DFT results

Ag2CuSn (Pmm2) by vdW-DF-cx => formation energy 0.04 eV per atom
orthorhombic niobia (Pbam) by HSE06@PBE => computed smallest direct gap 4.527 eV [measured: Nb2O5 (orthorhombic, Pbam): band gap 3.5 eV]
scheelite-type SrMoO4 (I41/a), +3% uniaxial strain along [001] by PBE => volume 15.4 Å³ per atom [measured: unstrained SrMoO4 (I41/a): volume 14.71 Å³/atom (diffraction)]
cubic antiperovskite Ca3GeO (Pm-3m) by WC (remark: doubtful: it includes the strain energy of another functional's geometry) => formation energy -1.63 eV per atom